Simulation summary

At the HSE06 hybrid DFT level, W2CoAl3 in R-3m (+3% biaxial strain in the (0001) plane) shows a calculated band-gap energy of 0.00 eV.
According to DFT (PBEsol), Y5O7 in C2/m, No. 12 (+4.5% uniaxial strain along [010]) has a calculated band-gap energy of 0.00 eV.
At the rVV10 level, TiSn3SSe7 in P3m1, No. 156 (-1.5% biaxial strain in the (0001) plane) shows a calculated band-gap energy of 0.00 eV.
At the HSE06 hybrid DFT level, ZrSiS4 in I4_1/amd, No. 141 (at 2 GPa) shows a calculated band-gap energy of 2.53 eV.
According to HSE06 hybrid DFT, Mg2La3Sn in Cmmm, No. 65 (-1.2% uniaxial strain along [010]) has a calculated band-gap energy of 0.00 eV.
According to HSE06+D3, C2H7N3O2 in P-1 has a calculated band-gap energy of 5.19 eV.
According to MGGAC, K2CdSnI6 in R3 (+2% biaxial strain in the (0001) plane) has a calculated band-gap energy of 1.92 eV.
According to rVV10+SOC, Eu4PdCuZn2 in P-6m2, No. 187 has a calculated band-gap energy of 0.00 eV.
At the DFT-LDA level, fcc Cu shows a calculated band-gap energy of 0.00 eV. As measured, it has a band gap of 0 eV (a metal, no gap).
At the DFT-LDA level, YTiPt6 in P4/mmm, No. 123 (+1.12% shear strain between [110] and [001]) shows a calculated band-gap energy of 0.00 eV.
According to HSE06 hybrid DFT, CaMg5InGa in C2/c, No. 15 (on the lattice of CaMg5AlGa) has a calculated band-gap energy of 0.00 eV.
According to DFT (PBEsol), CsCl-type LuZn (-2.4% biaxial strain in the (001) plane, other dimensions held) has a calculated band-gap energy of 0.00 eV.
At the DFT-LDA level, La2SbTe in Cmme shows a calculated band-gap energy of 0.00 eV.
According to r²SCAN+rVV10, MgBe7S5Se3 in P3m1, No. 156 has a calculated band-gap energy of 2.86 eV.
According to r2SCAN meta-GGA, TiNb3CN3 in P3m1, No. 156 (-1.2% uniaxial strain along [11-20]) has a calculated band-gap energy of 0.00 eV.
According to HSE06 hybrid DFT, ZnH12TeO9 in R3, No. 146 (at 3 GPa) has a calculated band-gap energy of 5.80 eV.
At the HSE06+D3(BJ) level, C5H10N10O2 in P-1, No. 2 shows a calculated band-gap energy of 4.78 eV.
According to optPBE-vdW, ZrSnS4 in Imm2 (on the lattice of ZrSnSe4) has a calculated band-gap energy of 1.40 eV.
According to HSE06+D3(BJ), Hf3Ti3S2Se10 in Cm, No. 8 has a calculated band-gap energy of 0.57 eV.
According to HSE06 hybrid DFT, Fr2NaLiSe2 in P-4m2, No. 115 (+1.5% uniaxial strain along [100]) has a calculated band-gap energy of 2.66 eV.
According to DFT (PBEsol), MoIr3 in P63/mmc (-1.5% biaxial strain in the (0001) plane, other dimensions held) has a calculated band-gap energy of 0.00 eV.
According to HSEsol, LaAsO4 in I41/amd (-3% biaxial strain in the (001) plane, other dimensions held) has a calculated band-gap energy of 6.16 eV.
At the HSE06 hybrid DFT level, Pb6Cd4Se4TeS5 in Pm, No. 6 shows a calculated band-gap energy of 0.81 eV.
According to DFT-LDA, Ti3Ir2NiZn2Si in Amm2, No. 38 has a calculated band-gap energy of 0.00 eV.